{"formula": "monoclinic SrGa2Al2", "sg": "C2/m", "xc": "PBEsol", "remark": "without LO-TO splitting", "highest phonon wavenumber at q = 0 (without LO–TO splitting) [cm-1]": 391}
{"formula": "GaP", "experiment": "volume 20.24 Å³/atom (diffraction)", "xc": "PW91", "mean atomic volume [Å^3/atom]": 21}
{"formula": "rhombohedral Hf2CN", "sg": "R-3m", "case": "neutral vacant N site, periodic cell with 28 atoms", "xc": "PBEsol", "average outward displacement of the defect's nearest neighbors [Å]": 0.057, "largest displacement of a host atom [Å]": 0.060}
{"formula": "orthorhombic ScVSi2(010)", "sg": "Pmc2_1", "case": "15.1 Å thick film", "xc": "PBEsol", "theoretical E_g [eV]": 0.0}
{"formula": "rhombohedral Al4C3", "experiment": "formation enthalpy -215.8 kJ/mol, or -0.3195 eV/atom (298 K)", "xc": "LDA", "formation energy [eV per atom]": -0.1}
{"formula": "rock salt CaSe", "sg": "Fm-3m", "xc": "LDA", "Voigt-Reuss-Hill Poisson ratio ν_VRH": 0.233, "polycrystalline longitudinal sound velocity [km/s]": 5.119, "v_t (polycrystal) [km/s]": 3.019, "Debye temperature from elastic wave velocities [K]": 343.4}
{"formula": "Y2O3", "sg": "R-3c", "case": "(0001) surface, 10.0 Å film", "experiment": "bulk Y2O3 (cubic, Ia-3): band gap 5.6 eV", "xc": "LDA", "theoretical E_g [eV]": 2.5}
{"formula": "thortveitite-type Mg2As2O7", "sg": "C2/m", "xc": "SevenNet-0+D3(BJ) (machine-learned potential)", "formation energy [eV per atom]": -1.9}